r²SCAN gives Ba2Nb2O7 (space group C2/m) (uniaxial strain ∥ [010]: +3%) (remark: without LO-TO splitting) a highest zone-center phonon frequency of 891 cm⁻¹.

DFT-LDA gives TaPdGe (space group P-62m) a density of states within about 0.2 eV of the Fermi level of 0.781 states/eV per atom.

OFR2 predicts that NbZr2Zn3 (space group P4/mmm) has a density of states within about 0.4 eV of the Fermi level of 0.687 states/eV per atom.

r²SCAN predicts that Ta3C2As (space group P63/mmc) has a formation energy of -0.64 eV per atom.

r2SCAN-L gives Pt2Al (space group Fm-3m) a volume of 16.4 Å³ per atom.

PET-OMat-S+D3(BJ) (machine-learned potential) gives yttrium orthotantalate (YTaO4) (space group C2/m) a lowest optical phonon at the zone centre (negative if imaginary) of 47.71 cm⁻¹, a mean lattice thermal conductivity at 300 K of 5.771 W/(m K) and a mean lattice thermal conductivity at 300 K with a single isotope of each element of 5.774 W/(m K).

optB88-vdW predicts that BaHfN2 (space group P4/nmm) has a calculated smallest direct gap of 1.314 eV. In the lab, it shows a smallest direct gap of 2.18 eV (298 K, diffuse reflectance).

GGA-PBEsol predicts that Ga3AlNAs3 (space group Pm) (-0.5% (001) biaxial strain) has a lowest optical phonon at the zone centre (negative if imaginary) of 45.85 cm⁻¹.

GGA-PBEsol gives ordered Mg1.5Zn0.5GeO4 (space group R-3m) a bulk modulus of 172 GPa.

rVV10 predicts that Y2ZnNi3 (space group R-3m) has a formation energy of -0.40 eV per atom.

rev-vdW-DF2 gives LiRb2N (space group P-4m2) a volume of 27.9 Å³ per atom.

PET-OMAD-S (machine-learned potential) gives MgLaAg2 (space group R-3m) a volume of 23.7 Å³ per atom.